- Co2Ni7 in P-31m: EAM (force field) C44 69.86 GPa, Poisson's ratio (Hill) 0.305, longitudinal sound velocity v_l (polycrystalline) 5.673 km s⁻¹, S-wave velocity of the polycrystalline material 3.004 km s⁻¹, θ_D from the mean sound velocity 450.1 K
- trigonal Rh2Al3 in P-3m1, #164: TPSS (remark: doubtful: it includes the strain energy of another functional's geometry) formation energy -0.77 eV atom⁻¹
- tetragonal YCu4Al2 in I4/mmm, #139, -1.2% biaxial strain parallel to (001): GAM mean density of states in a window of roughly ±0.2 eV centred on E_F 0.370 states/eV per atom, energy relative to the unstrained structure 4.104 meV per atom, half-trace of the in-plane stress tensor (compression negative) -3.348 GPa
- tetragonal LiGa2PSe2 in I-4m2, #119: PBEsol (remark: without LO-TO splitting) highest Γ-point phonon frequency 394 1/cm
- coronene (C24H12), at 2 GPa: vdW-DF-cx calculated band gap 2.31 eV [experiment: C24H12 (P21/c): optical gap = 2.8 eV (film, 100 nm, electron energy-loss spectroscopy)]
- tetragonal Sr2Ag2MnO2Se2 in I4/mmm, #139: PBEsol mean density of states in a window of roughly ±0.2 eV centred on E_F 0.232 states/eV per atom, spin polarisation of the electronic states near the Fermi level -60.26 %, VRH shear modulus G 35.96 GPa, Young's modulus (Voigt–Reuss–Hill average) 92.80 GPa, C11 131.2 GPa, C12 58.75 GPa
- rhombohedral CB4Cl6O in R3m, #160, at 1 GPa: BEEF-vdW (remark: doubtful) hole conductivity effective mass (directional harmonic mean) 6.693 m0
- tetragonal NbMn2Fe in P4/mmm, #123: PBEsol K_0 228 GPa
- oxammite (C2H10N2O5): DD-r2SCANH calculated band gap 7.75 eV
- monoclinic S in C2/c, #15, +1.5% shear deformation between [010] and [001]: DD-RSH-CAM calculated minimum direct band gap 3.537 eV
- AuAgO2 in R-3m: LDA mean density of states in a window of roughly ±0.2 eV centred on E_F 0.464 states/eV per atom, avg. Fermi velocity v_F 3.128 10⁵ m/s
- hexagonal Mo4NiGaC2 in P-6m2, #187, lattice parameters set to V4NiGaC2 values: rSCAN mean density of states in a window of roughly ±0.2 eV centred on E_F 0.811 states/eV per atom
- monoclinic Zn5SnS5Se in Pm, #6: r2SCAN (remark: doubtful) hole conductivity effective mass (directional harmonic mean) 0.664 m0
- trigonal BaYCu2Ga2 in P-3m1, #164: PBEsol V/N 22.0 Å3/atom
- cubic Cs2TaBr6 in Fm-3m, #225: SCAN mean density of states in a window of roughly ±0.2 eV centred on E_F 1.167 states/eV per atom
- triclinic CuS2C2O6F6 in P-1, #2, uniaxial strain ε = -1.5% along [010]: r2SCAN+D3(BJ) largest atomic spin magnetic moment 0.743 μB, energy relative to the unstrained structure 0.629 meV per atom, applied uniaxial stress (σ > 0 for tension) -0.540 GPa
- Y2Pd6Al in C2/m: PBEsol V/N 17.4 Å3/atom
- tetragonal LaTeSe2O in P4/nmm, #129, +2.25% biaxial strain parallel to (001): r2SCAN V/N 24.7 Å3/atom
- tetragonal TiPt2Al in P4/mmm, #123: PBEsol V/N 14.6 Å3/atom
- orthorhombic SiO2 in Ama2, #40, at 16 GPa: HSE06 calculated band gap 8.35 eV [experiment: SiO2 (amorphous) at ambient pressure: band gap = 8.9 eV (approximate)]
- defect chalcopyrite CdAl2Se4 in I-4, #82, +0.8% biaxial strain parallel to (001): r2SCAN length of lattice vector a 5.867 angstrom, c-axis lattice parameter 10.66 angstrom, volumetric mass density 4.365 g/cc, average nearest-neighbor distance 2.437 angstrom, shortest Al–X distance (X in the first shell) 2.398 angstrom, maximum distance from Al to its first-shell neighbors 2.402 angstrom [experiment: unstrained CdAl2Se4 (defect chalcopyrite, I-4): a = 5.747, c = 10.68 Å (298 K), density = 4.54 g/cm³]
- Ag2CoI4 in P-42m, spins up-up-down: sX-LDA calculated band gap 3.08 eV
- AgSbGa2S5, two-dimensional crystal, strained +2% along both in-plane axes: r2SCAN (remark: doubtful) energy relative to the unstrained structure 4.216 meV per atom
- monoclinic VCrB2 in Cm, #8: SevenNet-0 (machine-learned potential) formation energy -0.75 eV atom⁻¹